Simulation summary

When the (100) surface of orthorhombic SnMgN2 (11.8 Å thick) is calculated with hybrid DFT (HSE06), the E_vac − E_VBM is 5.31 eV.

When the (100) surface of ordered AlP0.5As0.5 (Pca21, orthorhombic) (6.8 Å thick) is calculated with SCAN, the E_vac − E_VBM is 5.91 eV.

We ran hybrid DFT (HSE06) on the (11-20) surface of CaRbCl3 (R3c, rhombohedral) (7.5 Å thick) and found that its E_vac − E_VBM is 7.87 eV.

When an atomically thin sheet of PtZrSe4 (C2/m, monoclinic) (layer number N = 1) is calculated with r2SCAN+D3(BJ), the E_vac − E_VBM is 5.56 eV.

We ran DFT (r2SCAN) on an atomically thin sheet of AsS2 and found that its E_vac − E_VBM is 5.72 eV.

We ran hybrid DFT (HSE06) on the (11-20) surface of Ga2PSb (P3m1) (6.1 Å film) and found that its E_vac − E_VBM is 5.45 eV.

When the (100) surface of TiZr2O6 (P42/mnm, tetragonal) (9.5 Å thick) is calculated with DFT-PBEsol, the E_vac − E_VBM is 7.54 eV.

When an atomically thin sheet of Sn2TeS6 (P-31m, trigonal) (layer number N = 1) is calculated with rVV10, the E_vac − E_VBM is 6.42 eV.

We ran hybrid DFT (HSE06) on the (100) surface of InCd2NaS4 (I-42m, tetragonal) (12.1 Å thick) and found that its E_vac − E_VBM is 6.51 eV.

We ran optPBE-vdW on the (110) surface of Ag2HgGeS2Se2 (Fmm2) (11.5 Å film) and found that its E_vac − E_VBM is 6.12 eV.

We ran DFT (LDA) on the (11-20) surface of Al2BPAs2 (P3m1, trigonal) (7.5 Å thick) and found that its E_vac − E_VBM is 5.38 eV.

When the (110) surface of In2SbBi (I-42d, tetragonal) (9.4 Å thick) is calculated with DFT-PBEsol, the E_vac − E_VBM is 4.35 eV.

When the (100) surface of ScInN2 (Pmma) (11.3 Å film) is calculated with LAK, the E_vac − E_VBM is 3.95 eV.

When the (100) surface of K5H4F (Immm, orthorhombic) (5.9 Å thick) is calculated with DFT (LDA), the E_vac − E_VBM is 3.65 eV.

When the (11-20) surface of SrPtTeO6 (P312) (7.9 Å film) is calculated with DFT (r2SCAN), the E_vac − E_VBM is 5.99 eV.

We ran HSE06@PBE on an atomically thin sheet of Sn3S4Se2 (C2/m, monoclinic) (layer number N = 1) and found that its E_vac − E_VBM is 6.67 eV.

We ran r2SCAN+D3(BJ) on an atomically thin sheet of Mn2PbBr6 (C2/m, monoclinic) (layer number N = 1) and found that its E_vac − E_VBM is 6.66 eV.

We ran HSE12s on the (100) surface of AlBN2 (P-4m2, tetragonal) (4.2 Å thick) and found that its E_vac − E_VBM is 6.19 eV.

When the (001) surface of KHgS (C2/m) (7.1 Å film) is calculated with PBE0@PBE, the E_vac − E_VBM is 3.89 eV.

When a Cl-on-Se substitution (site 2 of 2) in a sheet of ordered MoS1.25Se0.5Te0.25 (1 out of 8) is calculated with HSEsol (remark: doubtful), the E_vac − E_VBM is 4.81 eV.

When a neutral S-on-Se antisite in a sheet of Hf3S3Se2Te (36-atom cell) is calculated with HSEsol (remark: doubtful), the E_vac − E_VBM is 6.10 eV.

When the (11-20) surface of ordered AlP0.75As0.25 (P3m1, trigonal) (7.8 Å thick) is calculated with DFT (LDA), the E_vac − E_VBM is 5.92 eV.

When the (10-11) surface of TiSrO3 (R-3, rhombohedral) (4.4 Å thick) is calculated with r2SCAN+D3(BJ), the E_vac − E_VBM is 5.09 eV. As measured, TiSrO3 (cubic perovskite, Pm-3m) has an ionisation energy of 7.5 eV ((001) face, photoelectron spectroscopy).

When the (010) surface of ordered Mg0.5Hg0.5S (Pna21, orthorhombic) (8.1 Å thick) is calculated with DFT-PBEsol, the E_vac − E_VBM is 6.20 eV.

We ran DFT (r2SCAN) on the (101) surface of Rb2ZrCl4Br2 (I4/m) (6.0 Å film) and found that its E_vac − E_VBM is 7.05 eV.

When an atomically thin sheet of PtSnHfS6 (P312, trigonal) (thickness of 4 layers) is calculated with EV93 (remark: doubtful: the cell may not be fully relaxed), the E_vac − E_VBM is 6.21 eV.

We ran BEEF-vdW on the (110) surface of MnInI3 (C2/m, monoclinic) (8.5 Å thick) (remark: not the ground state) and found that its E_vac − E_VBM is 5.96 eV.

We ran DFT (r2SCAN) on the (11-20) surface of Pd2ZrO6 (P-31m, trigonal) (10.2 Å thick) and found that its E_vac − E_VBM is 6.86 eV.

When the (110) surface of Mg2Cr2O7 (C2/m) (14.8 Å film) is calculated with DFT (r2SCAN), the E_vac − E_VBM is 5.22 eV.

When the (100) surface of MoGaO4F (P4/nmm, tetragonal) (16.9 Å thick) is calculated with DFT-PBEsol, the E_vac − E_VBM is 8.00 eV.

We ran hybrid DFT (HSE06) on the (010) surface of In4AlAs3Sb2 (Cm) (6.5 Å film) and found that its E_vac − E_VBM is 5.25 eV.

We ran HSE12s on the (010) surface of ordered Cd0.4Hg0.4Zn0.2S (Cm, monoclinic) (4.1 Å thick) and found that its E_vac − E_VBM is 6.47 eV.